Calculated properties

| Compound | Symmetry | System | Theory | Remark | Result | lab value |
|---|---|---|---|---|---|---|
| ZrAu2 | I4/mmm | - | HSE06+D3 | - | V/N 18 Å³/atom | - |
| α-MnS | Fm-3m | at the r2SCAN geometry | LAK | - | calculated E_gap 2.1 eV | - |
| alpha-Cs3Sb2Cl9 | P321 | - | PBE0 | - | calculated direct band gap 3.90 eV | Cs3Sb2Cl9 (orthorhombic beta phase, Pnma): optical gap = 2.86 eV (UV-vis absorption) |
| delafossite CuFeO2 | R-3m | - | vdW-DF3-opt2 | the same as without the splitting, since it is a metal in vdW-DF3-opt2 | frequency of the highest optical mode at Γ with LO–TO splitting 672 cm⁻¹ | - |
| green phase BaTm2CuO5 | - | - | DFT (PBE) | - | electronic contribution to the dielectric constant 6.40 | - |
| ThO2 | Fm-3m | - | HSEsol | - | cell parameter a 5.545 Å | a = 5.59 Å (cubic) |
| SiI4 | Pa-3 | - | SCAN | - | calculated direct band gap 3.21 eV | - |
| L12 UAl3 | - | - | LAK | in its own antiferromagnetic order | net magnetization 0.0 μB per atom | - |
| Tl4Ta2S11 | P-1 | - | DFT (PBEsol) | - | V/N 25 Å³/atom | volume = 25.74 Å³/atom (diffraction) |
| A15 Ti3Ir | - | - | HSEsol | - | net magnetization 0.3 μB per atom | - |
| Cs2HgSe2 | Pbam | - | DFT (PBEsol) | - | formation energy from the elements -0.9 eV/atom | - |
| Sm4GaSbS9 | Aea2 | at the r2SCAN geometry | CAM-B3LYP | 4f levels left out | calculated E_gap 5.9 eV | band gap = 2.23 eV (orthorhombic) |
| orthorhombic YAlO3 | - | - | r2SCAN+D4 | - | B0 213 GPa | bulk modulus = 192 GPa (isothermal equation of state from diffraction to 8.8 GPa) |
| rock-salt NaBr | Fm-3m | - | vdW-DF2 | without LO-TO splitting | ω_max(Γ) 127 cm⁻¹ | NaBr (Fm-3m): highest zone-centre phonon = 135 cm⁻¹ (film, far-infrared transmission) |
| Pd2HfGa | Fm-3m | - | DFT (PBE) | - | formation energy from the elements -0.7 eV/atom | - |
| Yb2Ti2O7 | Fd-3m | - | optB88-vdW | - | Yb spin magnetic moment ms 0.77 μB | ordered moment = 0.95 μB (for Yb, at 0.06 K, by neutron diffraction, on a powder) |